Computed values

We ran r2SCAN+SOC on TiNbAs in P4/nmm and found that its volume is 16.5 Å³/atom. When AlB$_2$N$_2$P in P3m1 is calculated with MACE-MPA-0 (machine-learned potential), the volume is 9.7 Å³/atom. When Cs2RbScF6 in Fm-3m is calculated with r²SCAN, the volume is 20.6 Å³/atom. When Au$_2$Se in Pn$\bar{3}$m is calculated with PET-OMAD-S (machine-learned potential), the volume is 27.7 Å³/atom. When C$_{18}$H$_{12}$N$_4$ in P$\bar{1}$ (external pressure of 0.5 GPa) is calculated with r2SCAN+rVV10, the volume is 10.0 Å³/atom. When C18H12N4 (P-1) at ambient pressure is measured, the volume is 11.19 Å³/atom (295 K, diffraction). We ran PBEsol on Cd$_2$BiSbO$_6$ in R$\bar{3}$ and found that its volume is 14.3 Å³/atom. We ran HSE06 on W3Co2Al3 in P-62m (-2.4% biaxial strain in the (11-20) plane) and found that its volume is 13.9 Å³/atom. We ran PBEsol on Hg$_2$Cd$_3$Se$_4$Te in Imm2 and found that its volume is 29.7 Å³/atom. We ran r²SCAN on Zn$_2$Hg$_2$SSe$_3$ in P3m1 (biaxial ε$_∥$ = +0.8%, (0001) plane) and found that its volume is 25.4 Å³/atom. When GaAl$_5$P$_5$As in P3m1 (biaxial ε$_∥$ = -1.2%, (0001) plane) is calculated with PBEsol, the volume is 20.4 Å³/atom. When Nb$_4$GaO$_8$ in F$\bar{4}$3m is calculated with TM, the volume is 11.9 Å³/atom. When CHN$_5$O$_3$ in Cc is calculated with rVV10, the volume is 10.9 Å³/atom. In the lab, CHN5O3 (Cc) shows a volume of 11.22 Å³/atom (173 K, diffraction). When Pd$_5$ZnBi in P4/mmm (biaxial ε$_∥$ = +3%, (001) plane) is calculated with PBEsol, the volume is 16.9 Å³/atom. When ilmenite-type ZnSiO3 in R-3 is calculated with MACE-MPA-0+D3(BJ) (machine-learned potential), the volume is 9.1 Å³/atom. In the lab, ZnSiO3 (C2/c) shows a volume of 11.05 Å³/atom (diffraction). When PbHfSe$_3$ in Amm2 is calculated with PBEsol, the volume is 28.2 Å³/atom. When Sc2PtCu2 in I4/mmm (-0.8% uniaxial strain along [110]) is calculated with r²SCAN, the volume is 15.9 Å³/atom.